Computed values

crystal & symmetry & system & method & remark & result & expt. \\
\hline
ErCuNiSi$_{2}$ & I$\bar{4}$m2, no. 119 & - & PBE & - & density 7.456 g/cm³; mean distance to the nearest neighbour 2.488 Å; lattice constant a 3.975 Å; lattice constant c 9.745 Å; mean distance from the Cu site to its 4 nearest neighbours 2.347 Å & - \\
MoSi2C3 & P3m1 & - & r²SCAN & doubtful: it includes the strain energy of another functional's geometry & formation energy 0.0 eV/atom & - \\
SnGeSi14 & P-42m & - & r²SCAN & - & lattice constant a 5.521 Å; lattice constant c 11.04 Å; density 2.885 g/cm³; mean distance to the nearest neighbour 2.377 Å; shortest distance from Si to its first shell of neighbours 2.358 Å; longest distance from Si to its first shell of neighbours 2.531 Å & - \\
Ga$_{3}$AsSb$_{2}$ & Imm2, no. 44 & on the lattice of In3AsSb2 & HSE06 & doubtful: the step to a band edge, which was taken from another method's bands, may not hold here & calculated band gap 0.0 eV & - \\
ordered Sn$_{0.25}$Si$_{0.75}$O$_{2}$ & Immm, no. 71 & - & r²SCAN & without LO-TO splitting & highest zone-center phonon frequency 944 cm-1 & - \\
rock salt InN & - & - & r²SCAN & - & Poisson's ratio (Hill average) 0.253; longitudinal speed of sound in a polycrystal 6.266 km/s; transverse speed of sound in a polycrystal 3.601 km/s; elastic Debye temperature 511.6 K & InN (P63mc): Debye temperature = 660 K (298 K) \\
ordered Cd$_{0.5}$Zn$_{0.5}$Ge$_{2}$O$_{5}$ & Amm2, no. 38 & - & HSE06@PBE & - & calculated smallest direct gap 3.639 eV & - \\
Ti$_{3}$SiO$_{8}$ & C2/m, no. 12 & +2% biaxial strain in the (001) plane, other dimensions held & HSEsol & - & calculated band gap 2.8 eV & - \\
olivine LiFePO$_{4}$ & - & +1% biaxial strain in the (001) plane, other dimensions held & PET-OMat-S (machine-learned potential) & - & energy relative to the unstrained cell 1.386 meV/atom; mean in-plane stress, positive in tension 2.027 GPa & - \\
ZnSiN$_{2}$ & P2$_{1}$/c, no. 14 & -1.5% biaxial strain in the (001) plane, other dimensions held & PBE+U & - & mean electron effective mass 0.33 m_e & - \\
Cd2HgS3 & I-4m2 & +2% biaxial strain in the (001) plane & PBEsol & without LO-TO splitting & highest zone-center phonon frequency 272 cm-1 & - \\
AlSb & Pmmn, no. 59 & +1.6% biaxial strain in the (100) plane, other dimensions held & PBE & - & lowest optical phonon at the zone centre (negative if imaginary) 24.00 cm⁻¹ & - \\
BaAlSiH & P3m1, no. 156 & - & PBEsol+D3(BJ) & - & volume 20 Å³/atom & - \\
α-CoSO$_{4}$ & - & -2.4% biaxial strain in the (100) plane & r²SCAN & - & lattice constant a 5.264 Å; lattice constant b 7.671 Å; lattice constant c 6.343 Å; density 4.019 g/cm³; mean distance to the nearest neighbour 1.557 Å; shortest distance from S to its first shell of neighbours 1.458 Å & CoSO4 (Cmcm): a = 5.198 Å (298 K, powder X-ray diffraction, on the paper's own axes); unstrained CoSO4 (low-temperature orthorhombic, NiSO4 type, Cmcm): density = 3.87 g/cm³ (powder, 298 K) \\
ThCu$_{2}$Pb$_{2}$ & P4/nmm, no. 129 & - & PBEsol & - & density of states within about 0.2 eV of the Fermi level 0.333 states/eV per atom & - \\
chalcopyrite CuAlSe$_{2}$ & I$\bar{4}$2d, no. 122 & +3% biaxial strain in the (001) plane & PBE & - & energy relative to the unstrained cell 8.548 meV/atom; mean in-plane stress, positive in tension 2.087 GPa & - \\